Simulation summary

We ran r2SCAN+rVV10 on SrRuGe3 (P63/mmc) and found that its volume is 19 Å³/atom. When the La-Y-Zn-Ga compound LaY3Zn3Ga (R3m, No. 160) is calculated with r2SCAN+SOC (remark: doubtful: it includes the strain energy of another functional's geometry), the formation energy is -0.4 eV/atom. We ran r2SCAN+D3(BJ) on Sc_Ta in ferroelectric LiTaO3 (1 in 14) and found that its calculated widest gap near the Fermi level is 3.699 eV and its calculated gap between filled and empty levels is 0.476 eV. In experiments on undoped LiTaO3 (R3c), the band gap is 4.8 eV (powder, UV-vis diffuse reflectance). We ran DFT-PBEsol on Sc4CSeS (Imma) and found that its volume is 19 Å³/atom. We ran DFT-HSE06 on the (110) surface of NaTaN2 (I-42d) (3.8 Å film) and found that its electron affinity is 2.6 eV. We ran vdW-DF2 on Ba2SnPbOs2O12 (C2) (remark: doubtful: it includes the strain energy of another functional's geometry) and found that its formation energy is -1.8 eV/atom. When the (110) surface of Ru-Fe-Al compound RuFeAl2 (Fm-3m, No. 225) (6.2 Å film) is calculated with DFT-PBEsol, the density of states within about 0.2 eV of the Fermi level is 1.216 states/eV per atom, the spin polarisation near the Fermi level is -55.44 % and the largest spin moment on one atom is 2.220 μB. When CdZn4S5 (cadmium zinc sulfide) (Imm2, No. 44) is calculated with Stillinger-Weber (force field), the lowest optical phonon at the zone centre (negative if imaginary) is 66.52 cm⁻¹. We ran DFT-PBEsol on the (010) surface of SrAuBiSe3 (strontium gold bismuth selenide) (P2_1/m, No. 11) (12.2 Å film) and found that its surface energy is 0.4 J/m2. We ran r2SCAN+D3(BJ) on P substituting for O in Sr3CaIrO6 (R-3c) (1 in 24) (remark: doubtful: the cells may differ in a second way, such as a distortion that only some of them made, so their differences needn't come from the stated change) and found that its calculated widest gap near the Fermi level is 1.861 eV and its calculated gap between filled and empty levels is 0.153 eV. When neutral Rh_i in Rh-In compound RhIn5 (I4/mcm, No. 140) (24-atom cell) is calculated with r2SCAN+SOC, the density of states within about 0.4 eV of the Fermi level is 0.348 states/eV per atom. We ran r2SCAN+rVV10+SOC on the (010) surface of Ca2GeS4 (Fddd) (12.1 Å film) and found that its electron affinity is 3.8 eV. When the (100) surface of Hf2Zr2CN (Cmmm) (11.3 Å film) is calculated with DFT-r2SCAN, the density of states within about 0.2 eV of the Fermi level is 0.650 states/eV per atom. We ran DFT-HSE06 on neutral Vac_Ga in a sheet of GaBNP (32-atom cell) (remark: doubtful) and found that its net spin moment of the cell is 1 μB. When a neutral La interstitial in LaAg3Sb2 (P-3m1) (36-atom cell) is calculated with MS0, the calculated gap between filled and empty levels is 0.000 eV. When the La-Pt-Au compound LaPt4Au8 (I4/mmm, No. 139) is calculated with DFT-PBEsol, the elastic constant C33 is 202.4 GPa, the elastic constant C44 is 50.21 GPa and the Poisson's ratio (Hill average) is 0.379.